compound, space group, system, theory, remark, result, experiment
cubic HfFeCoIn, "F-43m, #216", -, r2SCAN meta-GGA, -, cell volume per atom 14.7 Å³ per atom, -
tetragonal Ta2RuCo, "P4/mmm, #123", -, SevenNet-l3i5 (machine-learned potential), -, E_f -0.26 eV/atom, -
trigonal CaZn2O3, "P3m1, #156", at 12 GPa, DFT-LDA, -, CBM effective mass 0.25 m_0, -
rhombohedral Sc3VO6, "R3, #146", -, GGA-PBEsol, -, cell volume per atom 11.1 Å³ per atom, -
monoclinic TaTiW4, "C2/m, #12", -, r2SCAN meta-GGA, -, cell volume per atom 16.3 Å³ per atom, -
tetragonal AuAlOSe, "P4/nmm, #129", -, rev-vdW-DF2, -, cell volume per atom 15.9 Å³ per atom, -
rhombohedral CsAuF6, "R-3, #148", -, GGA-PBEsol, -, E_f -1.48 eV/atom, -
Cu2FeSnS4, Fmm2, -, GGA-PBEsol, -, E_f -0.36 eV/atom, "Cu2FeSnS4 (I-42m): formation enthalpy -417.3 kJ/mol, or -0.5406 eV/atom (298.15 K, calorimetry of reaction from binary sulfides)"
hexagonal ZnSe, "P63/mmc, #194", -, rev-vdW-DF2, -, cell volume per atom 19.2 Å³ per atom, ZnSe (F-43m): volume 22.76 Å³/atom (diffraction)
orthorhombic Hg6ZnCd5Se4Te8, "Fmm2, #42", +1.2% shear strain between [100] and [010], GGA-PBEsol, -, elastic strain energy 0.108 meV atom⁻¹; shear stress σ_s 0.098 GPa, -
cubic TiPt2Al, "Fm-3m, #225", -, LDA (VWN), -, mean density of states in a window of roughly ±0.2 eV centred on E_F 0.855 states/eV per atom; Fermi velocity averaged over the Fermi surface 3.887 10⁵ m/s, -
orthorhombic V2CSn, "Ama2, #40", -, MACE-MPA-0 (machine-learned potential), without LO-TO splitting, highest-frequency Γ mode without LO–TO splitting 446 cm⁻¹, -
monoclinic Cu4ZnHgGe2S2Se6, "Cm, #8", -, SevenNet-l3i5+D3(BJ) (machine-learned potential), -, cell volume per atom 21.4 Å³ per atom, -
monoclinic Co2Cu4Al, "C2/m, #12", -, PET-OMat-S (machine-learned potential), -, cell volume per atom 11.8 Å³ per atom, -
cubic LaAlO3, Pm-3m, "+2% biaxial strain in the (001) plane, other dimensions held", DFT-LDA, -, calculated minimum direct energy gap 3.381 eV, "unstrained LaAlO3 (perovskite, R-3c): band gap 5.6 eV"
hexagonal Mg4Pd2GaAl, "P-6, #174", -, DFT-LDA, "doubtful: the k-mesh, or the interpolation on it, may be too coarse", mean density of states in a window of roughly ±0.4 eV centred on E_F 0.291 states/eV per atom, -